Simulation summary

r2SCAN-L gives tetragonal CuAlBr4 (I-4, No. 82) an electron effective mass of 0.37 m_e.

revTPSS gives NaSb (P21/c) an electron effective mass of 0.27 m_e.

HSE06 predicts that monoclinic ordered Sr0.75Ca0.25O3 (C2, No. 5) (+5.4% [010]/[001] shear strain) has an electron effective mass of 1.25 m_e.

HSE06 gives monoclinic PbGe2Cl6 (C2/m, No. 12) (-2% [100] uniaxial strain) an electron effective mass of 0.51 m_e.

r2SCAN gives trigonal HfTiSi2C4 (P3m1, No. 156) an electron effective mass of 0.63 m_e.

WC predicts that tetragonal ordered Mg0.2Cd0.8Se (I-4, No. 82) has an electron effective mass of 0.08 m_e.

LAK predicts that Zn3Se2Te (I-4m2) (+3% uniaxial strain along [100]) has an electron effective mass of 0.13 m_e.

r2SCAN+D3(BJ) predicts that triclinic FeTeCl7 (P1, No. 1) (pressurized to 2 GPa) (remark: doubtful) has an electron effective mass of 5.02 m_e.

r2SCAN predicts that rhombohedral C6H18Cr2N12 (R-3, No. 148) (pressurized to 2 GPa) has an electron effective mass of 3.17 m_e.

GLLB-SC predicts that tetragonal CaSnTe2 (P4/mmm, No. 123) has an electron effective mass of 0.11 m_e.

PBEsol gives Li3TaS3Te (R3m) (remark: doubtful) an electron effective mass of 1.71 m_e.

r2SCAN predicts that tetragonal Al4P3Bi (I-42m, No. 121) has an electron effective mass of 0.25 m_e.

r2SCAN gives orthorhombic Zn3SeTe2 (C222, No. 21) an electron effective mass of 0.09 m_e.

HSE06 gives LiAcFeH6 (P3m1) (-1.5% uniaxial strain along [0001], other dimensions held) an electron effective mass of 0.97 m_e.

TPSS predicts that orthorhombic BaPbSn2O6 (Pmm2, No. 25) (-4.5% (010) biaxial strain, out-of-plane dimension fixed) has an electron effective mass of 0.29 m_e.

r2SCAN+D3(BJ) gives C6H6S6 (P21/c) an electron effective mass of 1.49 m_e.

HSE06+D3(BJ) predicts that orthorhombic AlS (Cmcm, No. 63) (keeping the GaS lattice) (remark: doubtful) has an electron effective mass of 0.48 m_e.

LDA gives Mg4Zn3O7 (R-3m) an electron effective mass of 0.31 m_e.

rSCAN gives rhombohedral Mg2YBiO6 (R3, No. 146) an electron effective mass of 0.54 m_e.

HSE06 predicts that Sn3Ge3Cl16 (P1) (+4.5% uniaxial strain along [100], other dimensions held) has an electron effective mass of 1.30 m_e.

TASK gives orthorhombic BeZnTe2 (Pna2_1, No. 33) (remark: doubtful) an electron effective mass of 0.50 m_e.

rVV10 predicts that C5H6N2O4 (P-1) (at 6 GPa) (remark: doubtful) has an electron effective mass of 2.44 m_e.

Measurements on unstrained ZnTe (F-43m) find an electron mass of 0.13 m_e. PBEsol+D3 gives hexagonal ZnTe (P6_3mc, No. 186) (+3% (11-20) biaxial strain, out-of-plane dimension fixed) an electron effective mass of 0.08 m_e.

r2SCAN+D3(BJ) gives Ga6Se5S (P3m1) an electron effective mass of 0.17 m_e.